First-principles data

Q: What does PET-OMat-S (machine-learned potential) give for TaNbRu2 in P4mm?
A: The formation energy is -0.25 eV atom⁻¹.

Q: What does DFT (PBEsol) give for Al₈C₃Si₃ in #12?
A: The formation energy is 0.20 eV atom⁻¹.

Task: estimate the DFT-LDA result for C54 titanium disilicide (remark: doubtful: it includes the strain energy of another functional's geometry).
Answer: formation energy -0.67 eV atom⁻¹
When TiSi2 (Fddd) is measured, the formation enthalpy is -0.62 eV/atom (orthorhombic).

Q: What does DFT (PBE) give for LaMg₂O₆Ta in #12 (remark: doubtful: it includes the strain energy of another functional's geometry)?
A: The formation energy is -2.88 eV atom⁻¹.

Task: estimate the rev-vdW-DF2 result for rock-salt germanium selenide in #225.
Answer: formation energy -0.25 eV atom⁻¹
Experimentally, GeSe (Pnma) has a formation enthalpy of -0.26066 eV/atom (298.15 K).

Q: What does DFT (PBE) give for Cd₅Hg₃Te₈ in #8?
A: The formation energy is -0.36 eV atom⁻¹.

Task: estimate the DFT (PBE) result for C₅Pb₆ in #12 (remark: doubtful: it includes the strain energy of another functional's geometry).
Answer: formation energy 1.59 eV atom⁻¹

Task: estimate the MACE-MPA-0 (machine-learned potential) result for Cr3CN2 in P-3m1.
Answer: formation energy -0.26 eV atom⁻¹

Q: What does PET-MAD-S 1.6 (machine-learned potential) give for Ga2BSb3 in P3m1?
A: The formation energy is 0.08 eV atom⁻¹.

Q: What does r2SCAN meta-GGA give for HfZrTi2Si4 in Pmm2?
A: The formation energy is -0.53 eV atom⁻¹.

Q: What does DFT (PBEsol) give for AlAsBi₃Ga₂In in #8?
A: The formation energy is 0.01 eV atom⁻¹.

Task: estimate the PBE+U result for NaCoPbO4 in Cmcm.
Answer: formation energy -1.40 eV atom⁻¹

Task: estimate the DFT-LDA result for S₃SeW₂ in #6 (remark: doubtful: it includes the strain energy of another functional's geometry).
Answer: formation energy -0.91 eV atom⁻¹

Task: estimate the PBE+D3(BJ) result for AuGaSTe in R3m.
Answer: formation energy -0.22 eV atom⁻¹

Q: What does vdW-DF give for AgCuLa in #187?
A: The formation energy is -0.27 eV atom⁻¹.

Task: estimate the DFT (PBE) result for CsI₂Tl in #164.
Answer: formation energy -1.19 eV atom⁻¹

Q: What does DFT (PBEsol) give for CaCu₂Se₄Sn in #121?
A: The formation energy is -0.61 eV atom⁻¹.

Task: estimate the LAK result for MgAg in P3m1 (remark: doubtful: it includes the strain energy of another functional's geometry).
Answer: formation energy 0.03 eV atom⁻¹
Measurements on MgAg (Pm-3m) find a formation enthalpy of -36.9 kJ/mol (at 273 K, by solution calorimetry).

Q: What does PBE+U give for Ca₂LaO₆V in #14?
A: The formation energy is -3.13 eV atom⁻¹.

Task: estimate the DFT-LDA result for NbSi₄Ta₃ in #47 (remark: doubtful: it includes the strain energy of another functional's geometry).
Answer: formation energy -0.29 eV atom⁻¹

Task: estimate the DFT (PBEsol) result for AgGaSTe in #39.
Answer: formation energy -0.31 eV atom⁻¹

Q: What does DFT (PBE) give for BiNaO₈V₄ in #160 (remark: doubtful)?
A: The formation energy is -1.94 eV atom⁻¹.

Task: estimate the SevenNet-l3i5 (machine-learned potential) result for CuTi in #166.
Answer: formation energy 0.15 eV atom⁻¹
Measurements on CuTi (P4/nmm) find a formation enthalpy of -0.0995 eV/atom (powder, high-temperature calorimetry).

Q: What does MACE-MPA-0 (machine-learned potential) give for MnCo2Ni in P4/mmm?
A: The formation energy is -0.02 eV atom⁻¹.

Task: estimate the PET-MAD-S 1.6 (machine-learned potential) result for AlInPSb in #156.
Answer: formation energy -0.33 eV atom⁻¹

Q: What does DFT-LDA give for As₂CaHg₂ in #139 (remark: doubtful: it includes the strain energy of another functional's geometry)?
A: The formation energy is -0.32 eV atom⁻¹.

Task: estimate the rev-vdW-DF2 result for Ge₂S₅Sc₂ in #164.
Answer: formation energy -1.26 eV atom⁻¹

Q: What does DFT (PBE) give for GePdTa in #129?
A: The formation energy is -0.21 eV atom⁻¹.

Q: What does DFT-LDA give for K₂NbO₆Ta in #99?
A: The formation energy is -2.94 eV atom⁻¹.

Q: What does SevenNet-l3i5 (machine-learned potential) give for BN₂Sc in #156?
A: The formation energy is -0.81 eV atom⁻¹.

Task: estimate the DFT (PBEsol) result for MgZnSi2O6 in R3.
Answer: formation energy -2.54 eV atom⁻¹

Task: estimate the WC result for HfTi3O8 in P2 (remark: doubtful: it includes the strain energy of another functional's geometry).
Answer: formation energy -3.24 eV atom⁻¹